Relaxed structures from a DFT study of Ir on Si's site in HfSiO4 (I41/amd)

They can include metastable forms and reference structures, such as a clean host or a free molecule. Learned potentials proposed many of the starting structures, and made any amorphous part.

A periodic cell (Hf42IrO168Si41, charge +2, atomic moments summing to 0.9 μB), relaxed in r2SCAN:
252
Lattice="-13.1625 0 5.9708 -6.5812 -13.1625 0 3.2906 3.2906 14.927" pbc="T T T"
O -4.508 -8.216 0.299
Si -3.29 -4.937 0.74
O -6.588 -10.22 0.988
O -6.583 -12.629 1.079
O -9.974 -12.748 1.814
O -3.288 -6.158 1.817
O -3.295 -3.727 1.829
Si -6.581 -4.913 2.237
Hf -3.308 -1.654 2.24
Ir -6.584 -11.315 2.445
O -7.802 -8.195 2.569
O -5.364 -8.197 2.567
O -5.371 -1.645 2.655
O -1.212 -1.611 2.656
O -8.007 -11.898 3.316
O -12.021 -11.511 3.322
O -7.787 -4.977 3.328
O -5.374 -4.976 3.325
Si -6.583 -8.338 3.622
Hf -10.047 -11.53 3.75
Hf -3.284 -4.951 3.726
Hf -9.879 -4.946 3.73
Si -6.587 -1.651 3.733
O -9.85 -9.468 4.142
O -9.85 -7.032 4.14
O -3.316 -7.035 4.136
O -3.288 -2.872 4.141
O -6.584 -9.908 4.165
O -9.872 -2.872 4.15
O -3.334 -0.434 4.155
O -13.168 -9.452 4.808
O -13.16 -7.022 4.808
O -6.58 -2.885 4.799
O -6.587 -0.438 4.818
O -6.581 -7.29 4.853
O 0 -0.457 4.854
Hf -13.212 -11.521 5.235
Si -9.846 -8.247 5.223
Hf -13.162 -4.949 5.216
Hf -6.583 -4.939 5.2
Si -9.873 -1.652 5.225
Si -3.294 -1.66 5.227
Hf -6.571 -11.647 5.401
O -17.689 -11.529 5.636
O -15.253 -11.499 5.635
O -11.105 -11.516 5.642
O -8.649 -11.527 5.649
O -8.645 -4.964 5.633
O -4.521 -4.961 5.628
O -11.083 -4.948 5.632
O -2.083 -4.949 5.624
O -8.619 -8.29 6.3
O -4.547 -8.294 6.297
O -15.238 -8.248 6.299
O -11.068 -8.236 6.299
O -8.652 -1.666 6.3
O -4.508 -1.663 6.306
O -11.089 -1.639 6.313
O -2.068 -1.649 6.298
Si -16.465 -11.535 6.713
Si -9.876 -11.522 6.721
Hf -13.156 -8.229 6.705
Si -9.867 -4.95 6.711
Si -3.299 -4.949 6.706
Hf -13.16 -1.68 6.724
Hf -6.579 -1.646 6.716
Hf -6.584 -8.148 6.835
O -13.15 -10.303 7.124
O -6.572 -10.292 7.082
O -13.163 -6.159 7.12
O -6.585 -6.13 7.12
O -13.16 -3.721 7.138
O -6.583 -3.717 7.105
O -6.571 0.43 7.127
O 0.011 0.429 7.195
O -16.51 -10.329 7.812
O -9.871 -10.305 7.795
O -9.859 -6.17 7.787
O -3.308 -6.169 7.778
O -9.874 -3.73 7.788
O -3.292 -3.729 7.783
O -9.789 0.409 7.783
O -3.284 0.422 7.79
Si -13.104 -11.517 8.199
Si -6.564 -11.475 8.239
Hf -16.448 -8.225 8.185
Hf -9.89 -8.235 8.216
Hf -3.279 -8.236 8.204
Si -13.162 -4.95 8.207
Si -6.586 -4.906 8.208
Hf -9.855 -1.658 8.207
Hf -3.29 -1.651 8.207
O -14.386 -8.247 8.616
O -11.953 -8.234 8.614
O -7.796 -8.211 8.646
O -5.374 -8.21 8.646
O -7.788 -1.652 8.617
O -1.208 -1.658 8.617
O -11.951 -1.611 8.625
O -5.361 -1.641 8.619
O -18.33 -11.894 9.308
O -14.312 -11.508 9.29
O -11.905 -11.518 9.287
O -14.38 -4.951 9.282
O -11.946 -4.951 9.283
O -7.803 -4.927 9.28
O -5.369 -4.928 9.275
O -1.205 1.695 9.29
O 1.235 1.693 9.295
Hf -16.282 -11.534 9.723
Si -13.169 -8.24 9.696
Si -6.585 -8.216 9.739
Hf -9.876 -4.941 9.7
Hf -3.293 -4.929 9.683
Si -13.162 -1.661 9.71
Si -6.574 -1.639 9.701
Si 0.005 -1.644 9.704
Hf -3.268 1.646 9.706
O -16.477 -9.47 10.11
O -9.875 -9.441 10.111
O -9.884 -7.012 10.11
O -3.295 -7.005 10.098
O -9.881 -2.863 10.107
O -3.289 -2.854 10.103
O -9.823 -0.432 10.126
O -3.275 -0.422 10.105
O -13.162 -9.455 10.778
O -6.585 -9.436 10.803
O -13.173 -7.024 10.773
O -6.588 -6.995 10.797
O -13.162 -2.88 10.776
O -6.579 -2.853 10.779
O -6.578 -0.418 10.776
O 0.009 -0.416 10.769
Si -16.482 -8.249 11.19
Si -9.882 -8.224 11.192
Si -3.305 -8.222 11.168
Hf -13.164 -4.96 11.186
Hf -6.588 -4.922 11.192
Si -9.864 -1.656 11.199
Si -3.284 -1.637 11.184
Hf -6.527 1.643 11.215
Hf 0.016 1.65 11.217
O -17.659 -11.533 11.63
O -15.21 -11.518 11.614
O -11.095 -4.939 11.602
O -8.663 -4.933 11.599
O -4.513 -4.913 11.583
O -2.074 -4.915 11.582
O 2.084 1.647 11.617
O -4.482 1.653 11.61
O -2.055 1.65 11.609
O -15.261 -8.238 12.265
O -11.099 -8.228 12.271
O -8.666 -8.222 12.271
O -4.52 -8.226 12.254
O -8.652 -1.657 12.28
O -11.09 -1.645 12.27
O -4.502 -1.625 12.264
O -2.069 -1.627 12.266
Si -3.293 -4.908 12.65
Hf -13.171 -8.235 12.68
Hf -6.604 -8.219 12.697
Si -9.877 -4.935 12.681
Hf -13.158 -1.704 12.716
Hf -6.577 -1.644 12.685
Hf 0.005 -1.645 12.684
Si -9.848 1.637 12.7
Si -3.267 1.663 12.69
O -13.151 -10.306 13.102
O -6.581 -10.297 13.114
O -13.168 -6.167 13.09
O -6.587 -6.148 13.093
O -13.164 -3.741 13.093
O -6.595 -3.714 13.091
O -6.565 0.431 13.1
O 0.017 0.432 13.103
O -3.295 -6.124 13.724
O -3.291 -3.683 13.728
O -16.434 -10.307 13.769
O -9.858 -10.287 13.768
O -9.879 -6.149 13.762
O -9.875 -3.721 13.764
O -9.855 0.421 13.772
O -3.282 0.449 13.769
Hf -3.305 -8.219 14.088
Hf -9.888 -8.217 14.171
Si -13.166 -4.958 14.176
Si -6.594 -4.931 14.167
Hf -9.861 -1.652 14.183
Hf -3.287 -1.598 14.157
Si -6.572 1.643 14.186
Si 0.006 1.644 14.188
O -14.385 -8.234 14.581
O -11.957 -8.23 14.588
O -7.812 -8.2 14.587
O -5.371 -8.234 14.598
O -11.943 -1.66 14.59
O -7.791 -1.64 14.594
O -5.358 -1.64 14.588
O -1.214 -1.639 14.586
O -14.385 -4.944 15.246
O -5.367 -4.92 15.229
O -11.952 -4.942 15.254
O -7.799 -4.946 15.261
O -7.789 1.638 15.263
O -5.358 1.646 15.265
O -1.215 1.628 15.262
O 1.221 1.653 15.274
Hf -3.293 -4.797 15.591
Si -13.173 -8.232 15.667
Si -6.602 -8.238 15.668
Hf -9.881 -4.935 15.666
Si -6.573 -1.642 15.67
Hf -9.852 1.639 15.682
Hf -3.291 1.661 15.676
O -16.455 -9.443 16.072
O -9.896 -9.439 16.084
O -9.9 -7.006 16.083
O -9.866 -2.866 16.084
O -3.289 -2.807 16.051
O -9.873 -0.432 16.088
O -3.292 -0.4 16.101
O -13.176 -9.446 16.75
O -13.179 -7.014 16.744
O -6.582 -2.863 16.748
O -6.548 -7.034 16.77
O -13.161 -2.857 16.753
O -6.567 -0.434 16.76
Hf -6.592 -4.929 17.146
Si -9.937 -8.223 17.151
Hf -13.163 -4.936 17.153
Si -9.871 -1.65 17.164
Hf -6.577 1.642 17.17
O -8.652 -4.954 17.579
O -11.088 -4.939 17.571
O -8.651 1.642 17.585
O -4.512 1.649 17.586
O -15.255 -8.229 18.224
O -11.131 -8.232 18.245
O -8.654 -1.654 18.245
O -11.083 -1.648 18.247
Hf -13.185 -8.23 18.648
Si -9.874 -4.946 18.652
Si -9.865 1.639 18.668
O -13.169 -6.157 19.055
O -13.148 -3.719 19.061
O -6.586 2.859 19.077
O -9.865 0.425 19.752
O -9.872 2.854 19.754
Si -13.154 -4.94 20.131
O -11.941 -1.645 20.564

A periodic cell (Hf42IrO168Si41, charge -5), relaxed in r2SCAN with forces of up to 0.16 eV/Å left:
252
Lattice="-13.1625 0 5.9708 -6.5812 -13.1625 0 3.2906 3.2906 14.927" pbc="T T T"
O -4.537 -8.197 0.345
Si -3.274 -4.923 0.75
O -6.633 -12.847 0.971
Ir -6.562 -10.966 1.683
O -3.233 -6.133 1.832
O -3.277 -3.691 1.802
O -9.52 -12.686 1.882
Si -6.572 -4.964 2.217
Hf -3.241 -1.566 2.222
O -5.822 -9.258 2.348
O -1.203 -1.696 2.646
O -5.344 -1.636 2.635
O -7.812 -8.029 2.681
O -5.04 -7.399 3.241
O -11.934 -11.547 3.311
O -7.806 -4.956 3.288
O -5.382 -4.815 3.317
O -7.88 -11.488 3.58
Si -6.434 -8.198 3.637
Hf -9.869 -4.956 3.712
Hf -3.302 -4.972 3.715
Si -6.561 -1.666 3.715
Hf -9.807 -11.523 3.82
O -9.87 -2.883 4.115
O -3.281 -2.891 4.143
O -9.919 -9.424 4.186
O -9.915 -6.989 4.184
O -3.327 -0.46 4.165
O -13.166 -9.459 4.803
O -6.512 -9.369 4.834
O -13.169 -7.022 4.799
O -6.586 -2.867 4.808
O -0.003 -0.476 4.832
O -6.577 -0.447 4.795
O -6.776 -7.014 4.879
Hf -6.586 -11.487 5.087
Hf -13.153 -11.532 5.197
Hf -13.167 -4.961 5.224
Hf -6.592 -4.999 5.205
Si -9.86 -1.667 5.195
Si -3.297 -1.685 5.221
Si -9.911 -8.214 5.251
O -17.576 -11.605 5.522
O -15.198 -11.522 5.629
O -4.503 -4.992 5.626
O -11.097 -4.936 5.627
O -8.667 -4.904 5.625
O -11.123 -11.542 5.682
O -2.054 -4.85 5.667
O -8.673 -11.545 5.783
O -8.714 -8.256 6.345
O -15.244 -8.221 6.255
O -11.134 -8.215 6.325
O -4.483 -8.146 6.295
O -11.072 -1.677 6.267
O -8.647 -1.665 6.276
O -4.511 -1.679 6.308
O -2.088 -1.669 6.313
Si -16.446 -11.529 6.693
Hf -13.224 -8.249 6.732
Hf -6.605 -8.234 6.658
Si -9.881 -4.928 6.702
Si -3.29 -4.941 6.705
Hf -6.585 -1.666 6.695
Hf -13.159 -1.604 6.664
Si -9.92 -11.541 6.769
O -13.168 -10.324 7.127
O -6.586 -10.289 7.127
O -13.186 -6.166 7.132
O -6.595 -6.157 7.143
O -13.158 -3.74 7.099
O -6.58 -3.727 7.121
O -6.589 0.398 7.13
O 0.005 0.39 7.144
O -16.443 -10.312 7.767
O -9.951 -10.321 7.837
O -3.26 -6.155 7.786
O -9.879 -6.146 7.775
O -9.878 -3.718 7.786
O -3.329 -3.734 7.796
O -9.852 0.401 7.754
O -3.358 0.398 7.841
Si -13.185 -11.541 8.204
Si -6.597 -11.522 8.168
Hf -9.904 -8.239 8.201
Hf -3.31 -8.246 8.2
Si -13.173 -4.932 8.194
Si -6.589 -4.939 8.202
Hf -3.297 -1.666 8.214
Hf -9.882 -1.632 8.191
Hf -16.626 -8.231 8.27
O -14.426 -8.258 8.589
O -11.993 -8.229 8.626
O -7.836 -8.233 8.627
O -5.378 -8.234 8.614
O -11.927 -1.659 8.609
O -7.801 -1.677 8.609
O -5.368 -1.67 8.625
O -1.226 -1.669 8.622
O -14.384 -11.542 9.289
O -11.965 -11.544 9.289
O -14.372 -4.898 9.29
O -11.947 -4.946 9.265
O -7.811 -4.924 9.274
O -5.37 -4.939 9.275
O -1.237 1.623 9.258
O 1.203 1.624 9.259
O -18.464 -11.622 9.379
Hf -16.557 -11.515 9.71
Si -13.228 -8.23 9.69
Si -6.604 -8.24 9.692
Hf -3.297 -4.965 9.681
Hf -9.885 -4.941 9.68
Si -6.592 -1.67 9.693
Si -0.004 -1.66 9.69
Si -13.147 -1.647 9.683
Hf -3.31 1.629 9.706
O -9.934 -9.46 10.091
O -16.486 -9.409 10.126
O -9.933 -7.012 10.073
O -3.3 -7.03 10.083
O -9.879 -2.879 10.113
O -3.291 -2.886 10.112
O -9.842 -0.451 10.103
O -3.292 -0.457 10.125
O -16.065 -6.94 10.242
O -6.609 -9.48 10.735
O -6.607 -7 10.737
O -13.2 -9.451 10.769
O -13.189 -7.014 10.774
O -13.132 -2.876 10.764
O -6.59 -2.884 10.772
O -6.59 -0.454 10.772
O -0.011 -0.448 10.769
Si -9.93 -8.232 11.149
Si -16.406 -8.186 11.204
Si -3.31 -8.25 11.172
Hf -6.593 -4.98 11.184
Hf -13.178 -4.938 11.178
Si -9.867 -1.656 11.183
Si -3.292 -1.674 11.197
Hf -6.608 1.638 11.164
Hf -0.007 1.65 11.158
O -15.212 -11.529 11.634
O -4.515 -4.956 11.572
O -2.084 -4.963 11.574
O -11.101 -4.945 11.589
O -8.676 -4.95 11.585
O -4.518 1.608 11.595
O -2.089 1.622 11.584
O -17.653 -11.535 11.652
O -11.129 -8.233 12.23
O -8.687 -8.232 12.157
O -4.534 -8.243 12.208
O -15.229 -8.324 12.331
O -11.075 -1.652 12.272
O -8.651 -1.664 12.265
O -4.515 -1.67 12.261
O -2.071 -1.678 12.267
Hf -13.155 -8.239 12.704
Si -3.301 -4.961 12.655
Si -9.888 -4.947 12.67
Hf -6.579 -1.667 12.675
Hf -0.003 -1.657 12.679
Hf -13.164 -1.629 12.66
Si -9.856 1.629 12.692
Si -3.299 1.607 12.673
Hf -6.661 -8.253 12.805
O -6.574 -10.362 13.035
O -13.141 -10.321 13.087
O -13.178 -6.152 13.092
O -6.601 -6.137 13.064
O -13.141 -3.716 13.097
O -6.606 -3.725 13.094
O -6.572 0.402 13.092
O -0.024 0.397 13.095
O -9.891 -10.341 13.743
O -9.895 -6.153 13.748
O -3.298 -6.191 13.71
O -9.883 -3.725 13.741
O -3.31 -3.734 13.704
O -3.277 0.39 13.748
O -16.455 -10.326 13.779
O -9.845 0.406 13.771
Hf -3.25 -8.325 14.126
Hf -9.756 -8.246 14.142
Si -6.626 -4.952 14.169
Si -13.159 -4.936 14.168
Hf -9.877 -1.669 14.171
Hf -3.28 -1.701 14.198
Si -6.568 1.625 14.159
Si 0 1.633 14.158
O -7.869 -8.249 14.43
O -5.377 -8.303 14.466
O -14.394 -8.233 14.612
O -11.961 -8.234 14.568
O -11.944 -1.663 14.591
O -7.802 -1.665 14.582
O -5.37 -1.672 14.58
O -1.2 -1.656 14.59
O -5.409 -4.95 15.235
O -14.379 -4.932 15.243
O -7.834 -4.937 15.243
O -7.787 1.634 15.231
O -5.356 1.617 15.244
O 1.221 1.606 15.218
O -1.206 1.68 15.249
O -11.95 -4.943 15.254
Hf -3.366 -5.14 15.605
Hf -9.881 1.623 15.642
Si -13.152 -8.234 15.657
Hf -9.865 -4.978 15.669
Si -6.584 -1.669 15.66
Hf -3.27 1.636 15.656
O -3.259 -2.874 16.047
O -16.46 -9.474 16.066
O -9.877 -9.473 16.077
Si -5.456 -8.081 16.087
O -9.871 -7.019 16.084
O -9.878 -2.893 16.068
O -9.872 -0.469 16.066
O -3.301 -0.443 16.066
O -13.139 -9.461 16.726
O -13.142 -7.015 16.738
O -13.165 -2.88 16.736
O -6.603 -2.869 16.747
O -6.578 -0.442 16.725
O -6.452 -6.975 16.807
Si -9.836 -8.249 17.144
Hf -6.565 1.63 17.135
Hf -13.166 -4.953 17.16
Hf -6.521 -4.959 17.207
Si -9.874 -1.682 17.15
O -11.087 1.561 17.518
O -8.644 1.566 17.512
O -11.095 -4.951 17.583
O -8.656 -4.946 17.575
O -4.489 1.614 17.561
O -15.202 -8.242 18.156
O -11.072 -8.24 18.22
O -11.098 -1.686 18.217
O -8.657 -1.677 18.223
Hf -13.145 -8.244 18.635
Si -9.863 1.552 18.587
Si -9.867 -4.952 18.654
O -6.549 2.824 19.024
O -13.195 -6.154 19.066
O -13.198 -3.733 19.054
O -9.836 2.774 19.613
O -9.871 0.35 19.669
Si -13.195 -4.937 20.158
O -11.948 -1.658 20.541

A periodic cell (Hf42IrO168Si41, charge -4, atomic moments summing to 0.9 μB), relaxed in r2SCAN with forces of up to 0.11 eV/Å left:
252
Lattice="-13.1625 0 5.9708 -6.5812 -13.1625 0 3.2906 3.2906 14.927" pbc="T T T"
O -4.479 -8.242 0.346
Si -3.286 -4.962 0.76
O -6.734 -12.84 0.993
O -6.46 -10.289 1.093
O -9.842 -12.75 1.83
O -3.274 -6.181 1.832
O -3.301 -3.739 1.834
Si -6.579 -4.961 2.24
Hf -3.27 -1.642 2.249
O -5.359 -1.617 2.646
O -7.792 -8.247 2.679
O -5.341 -8.225 2.685
O -1.241 -1.683 2.675
Ir -5.959 -11.797 2.752
O -11.932 -11.535 3.327
O -5.36 -4.96 3.318
O -7.797 -4.926 3.322
O -7.829 -11.438 3.481
Hf -3.295 -4.951 3.731
Hf -9.871 -4.944 3.73
Si -6.57 -1.657 3.732
Hf -9.77 -11.514 3.776
Si -6.568 -8.238 3.751
O -9.97 -2.889 4.072
O -9.885 -9.423 4.167
O -9.871 -7.005 4.163
O -3.269 -6.99 4.174
O -3.311 -2.878 4.163
O -3.305 -0.444 4.167
O -13.127 -9.429 4.818
O -13.153 -7.002 4.812
O -6.58 -6.986 4.806
O -6.484 -2.887 4.778
O -6.646 -0.445 4.819
O -6.596 -9.377 4.909
O -0.046 -0.487 4.88
Hf -13.187 -11.509 5.219
Hf -6.652 -11.485 5.213
Si -9.876 -8.216 5.247
Hf -13.155 -4.933 5.246
Hf -6.579 -4.929 5.234
Si -9.825 -1.72 5.207
Si -3.321 -1.658 5.242
O -17.572 -11.634 5.634
O -15.22 -11.309 5.562
O -4.499 -4.956 5.649
O -11.081 -4.925 5.645
O -8.658 -4.939 5.645
O -11.12 -11.477 5.659
O -8.705 -11.515 5.741
O -2.067 -4.931 5.658
O -8.591 -2.115 6.159
O -15.214 -8.223 6.286
O -11.091 -8.209 6.328
O -8.67 -8.209 6.339
O -4.498 -8.199 6.339
O -4.536 -1.653 6.324
O -2.107 -1.663 6.331
O -11.05 -1.629 6.277
Hf -13.164 -8.245 6.729
Hf -6.582 -8.223 6.734
Si -9.869 -4.891 6.738
Si -3.288 -4.939 6.729
Hf -13.156 -1.59 6.677
Hf -6.664 -1.618 6.718
Si -16.37 -11.726 6.799
Si -9.941 -11.503 6.763
O -13.16 -6.175 7.147
O -6.587 -6.15 7.145
O -13.174 -3.752 7.119
O -6.536 -3.72 7.131
O -8.938 0.043 7.104
O -6.41 0.444 7.136
O -13.178 -10.291 7.166
O -6.595 -10.262 7.212
O -0.016 0.409 7.189
O -16.296 -10.357 7.797
O -9.92 -10.287 7.848
O -3.278 -6.154 7.814
O -9.871 -6.131 7.804
O -9.905 -3.698 7.84
O -3.299 -3.726 7.812
O -3.345 0.44 7.844
O -17.373 -12.486 8.08
Hf -9.884 -1.444 8.135
Si -13.178 -11.53 8.227
Hf -16.45 -8.317 8.199
Hf -9.874 -8.203 8.236
Hf -3.287 -8.226 8.248
Si -13.166 -4.943 8.213
Si -6.574 -4.926 8.214
Hf -3.319 -1.641 8.216
Si -0.019 1.646 8.228
O -14.379 -8.219 8.635
O -11.958 -1.699 8.623
O -7.797 -1.708 8.62
O -1.233 -1.66 8.638
O -11.944 -8.22 8.65
O -7.803 -8.208 8.652
O -5.359 -8.209 8.657
O -5.364 -1.662 8.656
O -14.385 -11.576 9.317
O -11.963 -11.492 9.327
O -11.958 -4.955 9.305
O -14.381 -4.945 9.298
O -7.789 -4.926 9.296
O -5.362 -4.945 9.3
O -1.234 1.641 9.318
O 1.2 1.641 9.311
Hf -9.897 -11.51 9.733
Si -13.169 -8.226 9.717
Si -6.582 -8.226 9.724
Hf -9.877 -4.881 9.693
Hf -3.289 -4.942 9.712
Si -6.597 -1.668 9.707
Si -0.01 -1.656 9.706
Si -13.169 -1.647 9.701
Hf -16.648 -11.461 9.761
O -16.463 -9.408 10.139
O -9.865 -9.432 10.148
O -9.867 -6.992 10.13
O -3.271 -7.016 10.138
O -3.294 -2.864 10.126
O -9.831 -0.413 10.124
O -3.295 -0.429 10.139
O -9.866 -2.877 10.174
O -6.592 -9.451 10.791
O -13.175 -9.44 10.798
O -13.17 -7.012 10.8
O -6.588 -7.009 10.798
O -13.165 -2.88 10.785
O -6.589 -2.874 10.801
O -6.593 -0.455 10.795
O -0.01 -0.439 10.784
Si -16.452 -8.199 11.22
Si -9.86 -8.206 11.213
Si -3.269 -8.229 11.245
Hf -13.162 -4.929 11.201
Hf -6.584 -4.946 11.206
Si -3.292 -1.65 11.207
Si -9.867 -1.633 11.194
Hf -6.633 1.633 11.179
Hf -0.008 1.639 11.199
O -11.094 -4.943 11.625
O -8.651 -4.939 11.624
O -4.508 -4.928 11.604
O -2.08 -4.919 11.593
O -4.526 1.635 11.624
O -2.086 1.638 11.629
O 2.068 1.6 11.592
O -17.703 -11.488 11.663
O -15.241 -11.494 11.668
O -15.233 -8.225 12.3
O -11.084 -8.215 12.286
O -8.647 -8.218 12.297
O -4.523 -8.229 12.262
O -4.509 -1.655 12.282
O -2.073 -1.652 12.282
O -11.083 -1.623 12.288
O -8.66 -1.634 12.296
Si -16.47 -11.503 12.714
Hf -13.159 -8.234 12.704
Hf -6.541 -8.231 12.717
Si -9.872 -4.938 12.693
Si -3.29 -4.938 12.687
Hf -6.585 -1.652 12.693
Hf 0.001 -1.656 12.694
Hf -13.177 -1.633 12.688
Si -3.309 1.63 12.7
O -13.153 -10.301 13.112
O -6.579 -10.319 13.106
O -13.158 -6.158 13.117
O -6.59 -6.148 13.105
O -13.158 -3.721 13.111
O -6.574 -3.724 13.115
O -6.583 0.416 13.107
O -0.016 0.415 13.097
O -3.291 -6.159 13.733
O -3.28 -3.715 13.749
O -16.469 -10.293 13.804
O -9.882 -10.31 13.772
O -9.87 -6.154 13.776
O -9.874 -3.721 13.772
O -9.888 0.436 13.79
O -3.299 0.412 13.777
Hf -9.855 -8.235 14.192
Si -13.156 -4.937 14.188
Si -6.575 -4.942 14.194
Hf -3.286 -1.684 14.209
Hf -9.881 -1.642 14.183
Si -6.58 1.638 14.179
Si -0.005 1.625 14.184
Hf -3.233 -8.254 14.358
O -14.367 -8.234 14.609
O -11.938 -8.234 14.604
O -7.795 -8.245 14.624
O -5.386 -8.193 14.573
O -11.95 -1.663 14.607
O -7.803 -1.67 14.601
O -5.367 -1.662 14.592
O -1.209 -1.658 14.601
O -7.801 1.638 15.248
O -5.367 -4.951 15.273
O -14.374 -4.934 15.262
O -11.938 -4.937 15.265
O -7.801 -4.938 15.26
O -5.362 1.631 15.257
O -1.227 1.636 15.254
O 1.202 1.584 15.257
Si -13.151 -8.238 15.695
Si -6.554 -8.232 15.696
Hf -3.272 -5.078 15.684
Hf -9.863 -4.945 15.681
Si -6.58 -1.669 15.672
Hf -9.88 1.647 15.68
Hf -3.287 1.633 15.68
O -16.441 -9.441 16.113
O -9.867 -9.45 16.083
O -9.852 -7.019 16.087
O -9.877 -2.874 16.089
O -3.293 -2.874 16.087
O -9.872 -0.444 16.088
O -3.277 -0.439 16.097
O -13.147 -7.004 16.744
O -6.576 -0.444 16.73
O -13.152 -9.464 16.753
O -6.589 -7.008 16.763
O -13.165 -2.871 16.76
O -6.575 -2.879 16.757
Si -9.843 -8.238 17.174
Hf -13.165 -4.953 17.174
Hf -6.556 -4.962 17.184
Si -9.874 -1.659 17.169
Hf -6.581 1.637 17.162
O -8.661 1.616 17.537
O -11.079 -4.94 17.588
O -8.648 -4.928 17.577
O -4.494 1.598 17.572
O -11.081 -8.229 18.218
O -11.094 -1.657 18.242
O -8.653 -1.674 18.239
O -15.2 -8.225 18.257
Si -9.865 1.612 18.631
Hf -13.146 -8.233 18.731
Si -9.857 -4.93 18.665
O -13.194 -6.125 19.038
O -13.159 -3.717 19.081
O -6.478 2.809 19.07
O -9.861 0.392 19.703
O -9.852 2.838 19.654
Si -13.153 -4.946 20.153
O -11.947 -1.659 20.567

A periodic cell (Hf16IrO64Si15, charge +3), relaxed in HSE06:
96
Lattice="6.5812 -6.5812 5.9708 6.5812 6.5812 5.9708 -6.5812 -6.5812 5.9708" pbc="T T T"
O -1.2 -1.556 2.655
O 1.202 -1.559 2.657
O 1.456 1.296 3.187
Si 0 -1.636 3.744
Hf 3.475 1.658 3.762
O 3.264 -2.844 4.149
O 3.304 -0.409 4.163
O -0.001 -2.863 4.795
O -0.001 -0.416 4.839
Hf 0.001 -4.931 5.197
Si 3.28 -1.634 5.23
O -2.065 -4.922 5.634
O 2.066 -4.92 5.633
O 2.071 1.657 5.64
O -4.512 -4.937 5.669
O 4.514 -4.942 5.671
O 4.515 1.67 5.665
O 2.065 -1.633 6.311
O 4.5 -1.629 6.294
Si -3.27 -4.938 6.72
Si 3.27 -4.939 6.72
Hf 6.581 -1.49 6.684
Si 3.285 1.658 6.734
Hf 6.582 4.913 6.723
Hf 0 -1.677 6.762
O 0.002 -6.112 7.119
O 6.589 -6.022 7.087
O 0.001 -3.714 7.107
O 6.577 -3.663 7.058
O 6.583 0.505 7.119
O 6.581 2.9 7.182
O -3.176 -6.159 7.782
O 3.169 -6.159 7.782
O -3.309 -3.738 7.819
O 3.309 -3.738 7.818
O 3.27 0.445 7.803
O 3.31 2.863 7.811
Hf -3.286 -8.228 8.221
Hf 3.287 -8.228 8.222
Si 0.001 -4.899 8.186
Hf 3.28 -1.63 8.208
Si 6.582 1.669 8.236
Ir 6.582 -4.801 8.433
O -1.208 -1.655 8.647
O 1.208 -1.656 8.647
O 5.366 -1.616 8.557
O 7.796 -1.622 8.557
O -1.207 -8.186 8.665
O 1.208 -8.188 8.665
O 5.122 -5.287 9.141
O -1.167 -4.892 9.297
O 1.168 -4.889 9.298
O 5.381 1.606 9.313
O 7.783 1.607 9.313
Si 6.58 -1.788 9.597
Si 0 -8.18 9.744
Hf 3.107 -4.923 9.733
Si 0 -1.62 9.726
Hf 3.305 1.649 9.718
Hf 9.859 1.648 9.717
O 6.577 -3.41 10.047
O 3.319 -9.424 10.119
O 3.278 -6.99 10.133
O 3.314 -2.863 10.128
O 9.851 -2.864 10.129
O 3.31 -0.434 10.132
O 9.85 -0.435 10.131
O 0 -9.385 10.816
O 0.001 -6.942 10.783
O 0 -2.828 10.816
O 6.583 -0.772 10.84
O 0 -0.403 10.801
Hf 0.001 -11.476 11.114
Si 3.302 -8.215 11.2
Hf 0.001 -4.879 11.234
Si 3.315 -1.647 11.211
Si 9.849 -1.647 11.211
Hf 6.583 -5.058 11.443
O 2.068 -4.91 11.636
O 4.512 -4.926 11.608
O 2.082 -8.211 12.264
O 4.517 -8.214 12.282
O 4.536 -1.719 12.286
O 8.627 -1.721 12.286
O 2.091 -1.621 12.286
O 11.072 -1.618 12.287
Si 3.3 -4.923 12.703
Hf 6.582 -1.559 12.821
O 6.581 -3.7 13.073
O 6.582 -6.138 13.207
O 3.312 -6.137 13.773
O 3.275 -3.719 13.781
Hf 3.301 -8.212 14.179
Si 6.582 -4.87 14.223
O 5.365 -4.859 15.27
O 7.799 -4.858 15.269
